{"compound": "Ga3AlN3Sb", "space_group": "Pmm2, orthorhombic", "method": "PET-MAD-S 1.6 (machine-learned potential)", "remark": "doubtful: it relaxed to a cell whose proportions differ from the given one's by over 8%", "volume [Å³/atom]": 17.2}
{"compound": "LaH2F", "space_group": "P4/mmm, tetragonal", "method": "DFT (PBE)", "conduction-band effective mass [m0]": 0.85}
{"compound": "Sr2ZrRuO6", "space_group": "C2/m, monoclinic", "method": "DFT (PBEsol)", "calculated density [g/cm³]": 6.017, "mean distance to the closest neighbouring atom [Å]": 2.095, "unit-cell parameter a [Å]": 9.769, "lattice parameter b [Å]": 5.643, "c [Å]": 5.693, "lattice angle β of the conventional cell [°]": 125.4}
{"compound": "Ti4InAlO2", "space_group": "P-6m2, hexagonal", "method": "PBEsol+U", "N(E) within ~0.2 eV of E_F [states/eV per atom]": 0.655}
{"compound": "2H-BaMnO3", "space_group": "P63/mmc, hexagonal", "system": "4.5 GPa", "method": "DFT (PBEsol)", "remark": "not the ground state", "maximum site-projected spin moment [Bohr magnetons]": 2.644, "measured": "BaMnO3 (P63/mmc) at ambient pressure: ordered moment 1.31 μB (for Mn, 1.7 K, neutron powder diffraction)"}
{"compound": "WZrN2", "space_group": "Pmma, orthorhombic", "method": "PET-OMat-S (machine-learned potential)", "bulk modulus [GPa]": 284}
{"compound": "HP-LaPdSn", "method": "PET-OMat-S (machine-learned potential)", "E_form [eV per atom]": -0.94}
{"compound": "Ba2YTaO6", "space_group": "Fm-3m, cubic", "method": "r2SCAN meta-GGA", "Voigt–Reuss–Hill shear modulus [GPa]": 87.65, "Young's modulus E in the Hill approximation [GPa]": 220.4, "C11 [GPa]": 302.7, "C12 [GPa]": 75.63, "C44 [GPa]": 73.66}